TaW2Mo3C6 (P3m1) was studied in DFT-r2SCAN, where its volumetric mass density equals 11.88 g/cm^3, its ⟨d_NN⟩ equals 2.196 Å, its length of lattice vector a equals 2.934 Å, its c lattice constant equals 17.04 Å and its average distance from the Ta site to its 6 nearest neighbors equals 2.266 Å. Within RPBE, Nb2S5 (I4/mmm) is found to have an average DOS within approximately ±0.2 eV of the Fermi level of 0.431 states/eV per atom. Within rev-vdW-DF2, SbTiO3 (P4mm) (remark: not the ground state) is found to have a formation energy of -2.17 eV per atom. Within PET-OMat-S (machine-learned potential), LiCrSSe (R3m) is found to have a bulk modulus of 55 GPa. A two-dimensional (2D) nanosheet of HfTaSe2Te2 (keeping the HfVSe2Te2 lattice) was studied in DFT-PBE (remark: doubtful), where its WF equals 4.67 eV. Co6ZrSiGe5 (P6mm) (-1.5% biaxial strain in the (0001) plane) was studied in MACE-MPA-0 (machine-learned potential), where its elastic strain energy equals 7.308 meV/atom and its average in-plane stress (σ_xx + σ_yy)/2 (tensile > 0) equals -6.169 GPa. Within SevenNet-l3i5 (machine-learned potential), SnSrTi2O6 (P4mm) (remark: doubtful: it relaxed to a cell whose proportions differ from the given one's by over 8%) is found to have an average volume per atom of 13.6 A^3/atom. RuCuAl4 (P4/mmm) ((001) plane strained biaxially by +2%, remaining dimensions unchanged) was studied in DFT-r2SCAN, where its average DOS within approximately ±0.2 eV of the Fermi level equals 0.329 states/eV per atom and its average in-plane stress (σ_xx + σ_yy)/2 (tensile > 0) equals 4.541 GPa. Au2ZnSnS4 (I-42m) was studied in PET-OMat-S (machine-learned potential), where its average volume per atom equals 23.3 A^3/atom. PtCu4 (R-3m) (+1% biaxial strain in the (0001) plane) was studied in SevenNet-l3i5 (machine-learned potential), where its average volume per atom equals 13.1 A^3/atom. Within DFT-PBEsol, Pr2CoTiO6 (Fm-3m) is found to have a net spin moment of 0.50 μB/atom. ε-iron monosilicide (P213) was studied in DFT-PBEsol (remark: without LO-TO splitting), where its maximum zone-center phonon frequency (no LO-TO splitting) equals 481 cm^-1. Measurements on it find a highest zone-centre phonon of 466 cm⁻¹ (cubic, single crystal, 20 K, infrared reflectivity with Kramers-Kronig analysis). Within DFT-r2SCAN, La2AgInSb4 (P-4m2) (external pressure of 6 GPa) is found to have a length of lattice vector a of 4.350 Å, a c lattice constant of 10.85 Å, a volumetric mass density of 7.992 g/cm^3, a ⟨d_NN⟩ of 3.069 Å, a minimum first-shell coordination distance d_min of In of 2.995 Å and a distance from indium to the furthest atom in its first coordination sphere of 3.076 Å. CoSb3 (Im-3) (+0.5% uniaxial strain along [111]) was studied in DFT-r2SCAN, where its elastic strain energy equals 0.247 meV/atom and its tension-positive uniaxial stress equals 0.722 GPa. Within PW91, scheelite-type zirconium germanate is found to have a computed band gap E_g of 3.98 eV. sodium bromide (Pm-3m) was studied in HSE06@PBE, where its computed lowest direct bandgap equals 4.548 eV. As measured, NaBr (rock-salt, Fm-3m) has a band gap of 7.5 eV (approximate).